At the PET-MAD-S 1.6+D3(BJ) (machine-learned potential) level, ordered GaSe0.5S0.5 (space group R3m) shows a volume of 22.8 Å³ per atom.

According to HSEsol, CdS2Sn (space group P4/mmm) has a volume of 21.5 Å³ per atom.

According to PBEsol, HfZrTi2Ta4Ge4 (space group Amm2) (at 4 GPa) has a volume of 17.0 Å³ per atom.

At the vdW-DF2 level, Li2N9Na (space group C2/m) shows a volume of 12.3 Å³ per atom.

According to r²SCAN+D3(BJ)-ATM, YScIn2N4 (space group C2/m) has a volume of 12.7 Å³ per atom.

According to PBEsol, face-centered cubic platinum (under biaxial strain of +0.5% in the (110) plane) has a volume of 15.1 Å³ per atom. Experiment gives unstrained Pt (Fm-3m) a volume of 15.09 Å³/atom (diffraction).

At the PBEsol level, GaAlNSb (space group Pmn21) shows a volume of 17.9 Å³ per atom.

According to r²SCAN, xenotime-type lutetium(III) phosphate (ε_[001] = +1.5%, uniaxial) has a volume of 11.5 Å³ per atom. Experiment gives unstrained LuPO4 (I41/amd) a volume of 11.45 Å³/atom (diffraction).

At the SOGGA level, O4SiW (space group I41md) shows a volume of 9.4 Å³ per atom.

At the PBEsol level, Ag2Al (space group Cmc21) shows a volume of 16.5 Å³ per atom.

According to PET-MAD-S 1.6 (machine-learned potential), chalcopyrite In0.5Ga0.5Sb has a volume of 31.8 Å³ per atom.

According to r²SCAN, GeI4Li2 (space group C2/m) has a volume of 32.1 Å³ per atom.

According to PET-MAD-S 1.6 (machine-learned potential), caesium hexachloroniobate(V) (CsNbCl6) (space group R-3m) has a volume of 32.0 Å³ per atom.

At the CHGNet 0.3.0 (machine-learned potential) level, Zr3MnO (space group Pm-3m) (-2% uniaxial strain along [110]) shows a volume of 18.2 Å³ per atom.

According to r²SCAN, Ir3Mg2Sb (space group P-3m1) has a volume of 15.4 Å³ per atom.

According to BEEF-vdW, Au3Cr2NiPd2 (space group Fmmm) has a volume of 16.1 Å³ per atom.

According to r²SCAN, CuNbRh2 (space group P4/mmm) has a volume of 14.0 Å³ per atom.

According to GFN1-xTB (tight binding), Al2BInP4 (space group R3m) (P = 8 GPa) has a volume of 18.8 Å³ per atom.

At the MS0 level, Zr3TaN (space group Pm-3m) shows a volume of 18.0 Å³ per atom.

According to BEEF-vdW, chi-Co3W has a volume of 11.6 Å³ per atom. Experiment gives it a volume of 11.69 Å³/atom (diffraction).

According to BLYP, La2P (space group Pnnm) has a volume of 35.1 Å³ per atom.

At the r²SCAN level, Gd3Na2RbS6 (space group C2/m) shows a volume of 25.3 Å³ per atom.

According to MS-PBEl, TiRh2Al3 (space group P4/mmm) (+1.5% biaxial strain in the (001) plane) has a volume of 14.5 Å³ per atom.

At the HSE06 level, ordered Sn0.875Si0.125 (space group R3m) (under biaxial strain of -0.75% in the (11-20) plane) shows a volume of 32.8 Å³ per atom.